With PET-MAD-S 1.6 (machine-learned potential), we obtain for Ti<sub>2</sub>Rh (space group #139) (-3% uniaxial strain along [001]) a min. optical phonon freq. at Γ (imag. as negative) of 191.3 1/cm.

Calculations on LiSrAs (space group P4/nmm) (on the lattice of LiSrP) with HISS+SOC yield a computed min. direct gap of 1.454 eV.

With PET-MAD-S 1.6 (machine-learned potential), we obtain for TlScCl2F4 (space group C2/m) (remark: without LO-TO splitting) an ω<sub>max</sub>(Γ) of 500 1/cm.

Calculations on InAl<sub>3</sub>SbAs<sub>3</sub> (space group #156) (+3% biaxial strain in the (10-10) plane, other dimensions held) with HSE06 yield a computed band gap of 0.73 eV.

Experiment gives CeCoGe3 (I4mm) a volume of 18.34 Å³/atom (diffraction). With HSE06, we obtain for CeCoGe<sub>3</sub> (space group #107) a volume of 17.4 Å³ per atom.

Calculations on GaNbO4 (space group P21212) with r²SCAN yield an average electron effective mass of 1.09 m_e.

With r²SCAN, we obtain for SnCd<sub>5</sub>S<sub>2</sub>Te<sub>4</sub> (space group #8) (remark: without LO-TO splitting) an ω<sub>max</sub>(Γ) of 199 1/cm.

Calculations on zirconium germanate (space group #141) with r²SCAN yield an average electron effective mass of 0.63 m_e.

Calculations on BAl<sub>3</sub>N<sub>3</sub>P (space group #38) with PBEsol+D3(BJ) (remark: doubtful: it includes the strain energy of another functional's geometry) yield a formation energy of -1.03 eV/atom.

Calculations on TiCu<sub>2</sub>Sb (space group #123) with HSE06 yield an elastic-constant Debye temperature T<sub>D</sub> of 370.9 K.

With PBEsol, we obtain for VGaF6 (space group R-3) (+0.75% biaxial strain in the (0001) plane) (remark: without LO-TO splitting) an ω<sub>max</sub>(Γ) of 629 1/cm.

With LAK, we obtain for KNaMg<sub>2</sub>Bi<sub>2</sub> (space group #99) a formation energy of -0.43 eV/atom.

With RPA@r²SCAN, we obtain for Mg2PtCu (space group P4/mmm) a formation energy of -0.48 eV/atom.

With LDA, we obtain for Cd<sub>2</sub>Zn<sub>4</sub>S<sub>5</sub>Se (space group #160) a computed band gap of 1.03 eV.

Calculations on Rb2CdZnP2 (space group P-6m2) with HSE06 yield a computed min. direct gap of 0.819 eV and an orientationally averaged effective hole mass (harmonic average) of 0.209 m_e.

Calculations on ZrCuSn (space group #187) with HISS yield a density of states N(E) averaged over approximately E<sub>F</sub> ± 0.2 eV of 0.335 states/eV per atom.